compound & symmetry & case & functional & remark & result & experiment \\
\hline
gamma-titanium monoaluminide & P4/mmm & - & r2SCAN meta-GGA & - & volume 16.1 Å³/atom & - \\
La3N3O4Si2 & I-4m2 & - & GGA-PBEsol & - & hole mass (harmonic mean over directions) 1.066 m_e & - \\
silicon(IV) sulfide (SiS2) & P21/c & +0.5% equibiaxial strain in (100) & revPBE+D3(BJ) & - & energy relative to the unstrained cell 0.303 meV/atom; mean in-plane stress, positive in tension 0.458 GPa & - \\
SnSi2Ge3 & P3m1 & - & PET-OMat-S (machine-learned potential) & without LO-TO splitting & highest zone-center phonon 373 cm-1 & - \\
CoHfPt6 & P4/mmm & - & GGA-PBE & - & magnetic moment 0.00 μB/atom & - \\
In2GaAlN4 & Pm & +2% uniaxial strain along [001] & GGA-PBEsol & - & calculated smallest direct gap 0.582 eV & - \\
Ba2SnZrO6 & P4/mmm & - & PBEsol+U & - & calculated smallest direct gap 2.644 eV & BaZr0.5Sn0.5O3 (alloy, Pm-3m): band gap = 4.2 eV (UV-vis diffuse reflectance at room temperature) \\
NbO6SnSr2 & P4/mmm & - & r2SCAN meta-GGA & - & volume 13.4 Å³/atom & - \\
FePt & Pm-3m & at a pressure of 7.5 GPa & EAM (force field) & - & volume 12.0 Å³/atom & FePt (P4/mmm) at ambient pressure: volume = 13.80 Å³/atom (diffraction) \\
CuMg2O3 & Immm & - & RPBE+D3 & - & magnetic moment 0.17 μB/atom & - \\
TiWAl2Co2 & Imm2 & - & WC & - & calculated band gap 0.00 eV & - \\
CCrNTi & Cm & +3% equibiaxial strain in (001) & GGA-PBEsol & - & density of states within about 0.4 eV of the Fermi level 0.358 states/eV per atom; largest spin moment on one atom 1.646 μB; energy relative to the unstrained cell 28.53 meV/atom; mean in-plane stress, positive in tension 16.50 GPa & - \\